Simulation summary

According to DFT (r2SCAN), La2YbScO6 (P2_1/c) has a formation energy of -3.70 eV/atom.
According to r2SCAN+rVV10, As2SO6 (P2_12_12) has a volume of 13.9 Å³/atom. When As2SO6 (P21212) is measured, the volume is 14.12 Å³/atom (diffraction).
According to DFT (r2SCAN), CaLu4Si3 (P-6c2) has a density of 7.41 g/cm³, an energy above competing phases of 32 meV/atom, a cohesive energy of 4.87 eV/atom and a states at Fermi level of 0.18 per eV per atom.
At the hybrid DFT (HSE06) level, LaPmO3 (Cm) (remark: 4f levels left out) shows a theoretical band gap of 4.95 eV.
At the DFT (r2SCAN) level, Rb4LiYO4 (I222) shows a density of 4.13 g/cm³, an energy above competing phases of 64 meV/atom and a cohesive energy of 3.90 eV/atom.
At the DFT (r2SCAN) level, ordered K0.5Li0.5VO3 (Fdd2) shows a formation energy of -2.49 eV/atom.
At the DFT (r2SCAN) level, K2Ga2Pb (I4/mmm) shows a volume of 33.2 Å³/atom.
According to r2SCAN+rVV10, Mn4F13 (P1) has a formation energy of -2.77 eV/atom.
At the r2SCAN+rVV10 level, YAgTe2 (R-3m) shows a density of 6.52 g/cm³, an energy above competing phases of 61 meV/atom and a cohesive energy of 4.15 eV/atom. As measured, YAgTe2 (trigonal, CuScS2 type, P3m1) has a density of 6.6 g/cm³ (X-ray).
At the DFT-PBE level, cubic EuTiO3 shows a shear modulus of 100 GPa and a Young's modulus of 252 GPa. In the lab, it shows a Young's modulus of 280 GPa (from the resonant ultrasound elastic moduli of Li et al.).
At the PBE, intrinsic part, bands filled at 300 K level, FeOsO4 (Cmmm) (axis: c) shows an anomalous Hall conductivity of 101 S/cm and an anomalous Nernst conductivity of 0.55 A/(m K).
At the DFT (r2SCAN) level, TmNi2Ge (Pnma) (remark: 4f moments left out) shows a magnetic moment of 0.00 μB/atom.
According to DFT (r2SCAN), K3Mo2Cl9 (R3) has a density of 2.80 g/cm³, an energy above competing phases of -2 meV/atom and a cohesive energy of 3.51 eV/atom.
According to DFT (r2SCAN), HfTaCo (Fmmm) has a formation energy of -0.17 eV/atom.
According to DD-r2SCANH with spin-orbit coupling, rock-salt SrTe (Fm-3m) has a theoretical band gap of 2.74 eV. As measured, it has a smallest direct gap of 3.6 eV (optical spectroscopy).
According to r2SCAN+rVV10, NaFeS2 (R-3m) has a volume of 18.1 Å³/atom. Measurements on NaFeS2 (I222) find a volume of 22.84 Å³/atom (diffraction).